formula	space group	system	method	remark	result	measured
monoclinic CuAg2C3N3S3	Cm	(001)-plane biaxial strain: +1.2%	DFT (r2SCAN)	-	maximum distance from S to its first-shell neighbors 1.660 Å; lattice strain Δd/d_0 of the (001) planes -0.545 %	-
orthorhombic VFeIrPt	Pmmm	-	WC	doubtful	DOS within ~0.2 eV of E_F 0.741 states/eV per atom; Fermi-surface average of v_F 3.072 10⁵ m/s; spin polarization near the Fermi level -33.29 %; largest local magnetic moment (spin contribution) 2.188 Bohr magnetons	-
rhombohedral Mg2Hg3S4Te	R3m	-	MACE-MPA-0 (machine-learned potential)	-	elastic stiffness coefficient c44 12.43 GPa; isotropic Poisson ratio (VRH) 0.342; v_L (polycrystal) 3.434 km s⁻¹; polycrystalline transverse sound velocity 1.683 km s⁻¹; Debye temperature from elastic constants 185.6 K	-
tetragonal Sc2GaAlN4	P4/mmm	-	DFT-PBEsol	-	computed smallest valence-to-conduction band gap at the same k-point 0.682 eV	-
hexagonal Nb3N	P-6m2	at the lattice parameters of Re3N	DFT (r2SCAN)	-	avg. NN distance r_NN 2.271 Å; first-shell ⟨d⟩ at the Nb site 2.557 Å	-
TlAsF6	R-3	-1.5% biaxial strain in the (11-20) plane	PET-OMat-S (machine-learned potential)	-	cell volume per atom 17 Å³/atom	-
tetragonal TaNb3	P4/nmm	-	hybrid DFT (HSE06)	-	computed band gap 0.0 eV	-
cubic Rb3OI	Pm-3m	-	DFT (r2SCAN)	without LO-TO splitting	top zone-centre optical mode 165 cm^-1	-
SnPb2SiO8	C2/m	-	hybrid DFT (HSE06)	-	formation energy from the elements -1.4 eV per atom	-
ZrNi2Si2	I4/mmm	at 5 GPa	LDA (VWN)	-	DOS within ~0.2 eV of E_F 0.583 states/eV per atom	-
HfZrPtS6	P3m1	+2.25% biaxial strain in the (0001) plane	r2SCAN+D3(BJ)	-	a-axis lattice constant 3.690 Å; c-axis lattice parameter 16.65 Å; ρ 5.559 g/cm^3; avg. NN distance r_NN 2.514 Å; shortest bond length from Hf to its first coordination sphere 2.553 Å; maximum distance from Hf to its first-shell neighbors 2.554 Å	-
rhombohedral In3Ga4P7	R3m	-	hybrid DFT (HSE06)	-	computed band gap 1.6 eV	-
cubic LuCu2	Fd-3m	at the lattice parameters of LuIr2	DFT-PBEsol	-	DOS within ~0.2 eV of E_F 0.728 states/eV per atom; direction-averaged Drude plasma frequency 5.282 eV; orientation-averaged ρλ product 8.692 10⁻¹⁶ Ω m²	-
orthorhombic IrSi2	Pnnm	-	DFT (LDA)	doubtful: it includes the strain energy of another functional's geometry	formation energy from the elements -0.4 eV per atom	-
hexagonal Y3CuZrS7	P6_3mc	-	DFT (r2SCAN)	-	frequency of the lowest Γ-point optical mode (negative values denote imaginary frequencies) 14.41 cm^-1	-
Zn	R-3m	-	DFT (LDA)	-	computed band gap 0.0 eV	Zn (P63/mmc): band gap 0 eV (a metal, no gap)
Nb2In	I4/mmm	-	hybrid DFT (HSE06)	-	DOS within ~0.2 eV of E_F 0.535 states/eV per atom; Fermi-surface average of v_F 4.879 10⁵ m/s	-
tetragonal Na3H2At	I4/mmm	+2% (001) biaxial strain, out-of-plane dimension fixed	HISS+SOC	-	computed band gap 4.0 eV	-
rhombohedral CsSr2O6I	R-3	-	PBEsol+D3(BJ)	-	static dielectric constant ε_0 9	-
TiIrGe	P63/mmc	-	PET-OMAD-S (machine-learned potential)	-	elastic stiffness coefficient c44 15.95 GPa; isotropic Poisson ratio (VRH) 0.405; v_L (polycrystal) 4.534 km s⁻¹; polycrystalline transverse sound velocity 1.815 km s⁻¹; Debye temperature from elastic constants 250.7 K	TiIrGe (Pnma): Debye temperature 399 K (polycrystal, calorimetric, T^3 term of low-temperature specific heat)
cubic V3Fe	Pm-3n	(001)-plane biaxial strain: -0.75%	DFT (r2SCAN)	-	cell volume per atom 12 Å³/atom	-
rhombohedral CsYIn2Br6	R3	-	r2SCAN+SOC	-	formation energy from the elements -1.7 eV per atom	-
post-perovskite calcium tin oxide	-	-	DFT (r2SCAN)	-	energy relative to the R-3 phase 17.75 meV per atom	-
tetragonal Al4PAs3	I-42m	-	PET-OMAD-S (machine-learned potential)	-	elastic stiffness coefficient c44 49.12 GPa; isotropic Poisson ratio (VRH) 0.276; empirically estimated Vickers hardness 5.640 GPa; v_L (polycrystal) 5.963 km s⁻¹; polycrystalline transverse sound velocity 3.317 km s⁻¹; Debye temperature from elastic constants 391.1 K	-